Q: What does DFT-PBE give for orthorhombic GeBi₂Se₂Te₂ (#25)?
A: The formation enthalpy is -0.1 eV atom⁻¹.

Q: What does DFT (LDA) give for 3C-SiC (#216) (remark: doubtful: it includes the strain energy of another functional's geometry)?
A: The structural energy difference relative to the P6̄m2 form is -572.6 meV atom⁻¹.

Task: estimate the DFT (r2SCAN) result for hexagonal PtLi₂ (#191) (remark: doubtful).
Answer: density of states within about 0.2 eV of the Fermi energy 0.218 states/eV per atom

Task: estimate the DFT (LDA) result for Li2NbBiO6 (R3) (-1% uniaxial strain along [0001]).
Answer: unit cell dimension a 5.299 Å, lattice parameter c 13.83 Å, density 6.099 g/cm^3, mean NN distance 1.998 Å, shortest Li–neighbor distance in the first coordination shell 2.072 Å and longest Li–neighbour distance in the first coordination sphere 2.252 Å

Q: What does DFT (LDA) give for orthorhombic GaB₃N₂P₂ (#25) (on the lattice of GaB3N2As2)?
A: The theoretical electronic band gap is 0.5 eV.

Q: What does r2SCAN+rVV10 give for orthorhombic VLiK₂S₄ (#70) (-2% biaxial strain in the (001) plane)?
A: The effective mass of electrons is 1.63 m_e.

Task: estimate the DFT-PBE result for L12 Pt₃Zn.
Answer: density of states within about 0.4 eV of the Fermi energy 0.758 states/eV per atom

Q: What does DFT-PBE give for orthorhombic NiPtFePd (#47)?
A: The density is 12.66 g/cm^3, the mean NN distance is 2.656 Å, the unit cell dimension a is 3.664 Å, the lattice parameter b is 3.847 Å, the lattice parameter c is 3.871 Å and the average distance from the Pd site to its 12 nearest neighbors is 2.683 Å.

Q: What does DFT (r2SCAN) give for orthorhombic Ni₂Co₃Fe₃ (#47)?
A: The density of states within about 0.2 eV of the Fermi energy is 0.699 states/eV per atom, the spin polarization P close to the Fermi level is -63.91 % and the largest atomic spin magnetic moment is 2.876 Bohr magnetons.

Task: estimate the DFT-PBE result for orthorhombic MoHfO₅ (#31) (at 4 GPa).
Answer: cell volume per atom 14 Å³ per atom

Task: estimate the DFT-PBE result for ZrPbSi2O8 (Pmmm).
Answer: cell volume per atom 11 Å³ per atom

Task: estimate the DFT (LDA) result for Ge2SiN4 (P21/m) (+3% biaxial strain in the (001) plane, other dimensions held).
Answer: hole effective mass (harmonic mean over directions) 1.253 m_e and average in-plane stress (tensile positive) 13.50 GPa

Task: estimate the PBE+D3(BJ) result for monoclinic Bi₄SSeTe₄ (#12) (at 2 GPa).
Answer: unit cell dimension a 19.45 Å, lattice parameter b 4.224 Å, lattice parameter c 7.314 Å, density 8.118 g/cm^3, mean NN distance 3.002 Å and shortest S–neighbor distance in the first coordination shell 2.979 Å

Q: What does PET-MAD-S 1.6 (machine-learned potential) give for orthorhombic Ti₃HfSi₈ (#21) (+1% biaxial strain in the (001) plane)?
A: The ΔE vs. the undeformed cell is 2.682 meV atom⁻¹ and the average in-plane stress (tensile positive) is 2.947 GPa.

Task: estimate the DFT-PBE result for a freestanding sheet of Bi₄S₃Te₃.
Answer: conduction band minimum below the vacuum level 4.9 eV

Q: What does PET-OMAD-S (machine-learned potential) give for trigonal BiInCuAu₂ (#156)?
A: The cell volume per atom is 20 Å³ per atom.

Task: estimate the SevenNet-0 (machine-learned potential) result for InGaAlP3 (Imm2).
Answer: Voigt–Reuss–Hill shear modulus 30.18 GPa, Young's modulus E in the Hill approximation 79.49 GPa and total energy with respect to the P3m1 structure (form 1) -13.46 meV atom⁻¹

Task: estimate the PET-OMat-S (machine-learned potential) result for orthorhombic TiHfN (#31) (-0.8% uniaxial strain along [010]).
Answer: cell volume per atom 14 Å³ per atom

Q: What does DFT-PBEsol give for tetragonal NbAlO₄ (#115) (remark: without LO-TO splitting)?
A: The highest optical phonon frequency at Γ is 736 cm^-1.

Task: estimate the rVV10 result for trigonal Al₅GaN₅As (#156).
Answer: formation enthalpy -1.0 eV atom⁻¹

Task: estimate the DFT-PBE result for a freestanding sheet of NbVS₄ (+2% uniaxial strain along a shortest lattice vector).
Answer: density of states within about 0.2 eV of the Fermi energy 0.412 states/eV per atom, spin polarization P close to the Fermi level -32.58 %, largest atomic spin magnetic moment 1.034 Bohr magnetons, ΔE vs. the undeformed cell 2.970 meV atom⁻¹ and 2D uniaxial stress σ (positive in tension) 1.628 N/m

Q: What does DFT-PBE give for a freestanding sheet of Sb₂SeTe₂?
A: The minimum optical phonon frequency ω_min at the Γ point (imaginary modes negative) is 41.84 cm^-1.

Task: estimate the PET-OMat-S (machine-learned potential) result for rhombohedral ZrSiC₂ (#160) (+4.5% biaxial strain in the (0001) plane).
Answer: cell volume per atom 14 Å³ per atom

Task: estimate the LAK result for cubic perovskite BiAlO3 (Pm-3m).
Answer: cell volume per atom 11 Å³ per atom

Task: estimate the GFN1-xTB (tight binding) result for tetragonal Al₂GaAs₃ (#119) (+2% biaxial strain in the (001) plane).
Answer: ΔE vs. the undeformed cell 4.037 meV atom⁻¹ and average in-plane stress (tensile positive) 1.399 GPa

Q: What does DFT-PBEsol give for tetragonal Bi₂O₂Se (#139) (-4.5% uniaxial strain along [001], other dimensions held)?
A: The minimum optical phonon frequency ω_min at the Γ point (imaginary modes negative) is 72.84 cm^-1.

Q: What does optB88-vdW give for h-BN (P63/mmc) (+3% uniaxial strain along [1-100])?
A: The theoretical E_g (direct) is 3.472 eV.
In experiments on BN (hexagonal layered, P63/mmc), the smallest direct gap is 6.36 eV (film, 300 K, photocurrent excitation spectroscopy).

Task: estimate the DFT (LDA) result for L21 SnFe₂Ti.
Answer: average Fermi velocity 1.940 10⁵ m/s

Task: estimate the hybrid DFT (HSE06) result for a sheet of MoSeTe.
Answer: theoretical electronic band gap 1.7 eV

Task: estimate the PET-OMat-S (machine-learned potential) result for tetragonal VLi₂S₂ (#115).
Answer: minimum optical phonon frequency ω_min at the Γ point (imaginary modes negative) 159.7 cm^-1

Task: estimate the SevenNet-l3i5 (machine-learned potential) result for rhombohedral Ga₂InYO₆ (#146).
Answer: elastic stiffness constant C44 60.33 GPa, Voigt-Reuss-Hill Poisson ratio ν_VRH 0.337, v_L (polycrystal) 6.360 km/s, shear sound speed (polycrystalline) 3.155 km/s and θ_D^el 460.7 K

Q: What does DFT (r2SCAN) give for trigonal In₃P₂Sb (#156) (remark: doubtful: it includes the strain energy of another functional's geometry)?
A: The formation enthalpy is -0.3 eV atom⁻¹.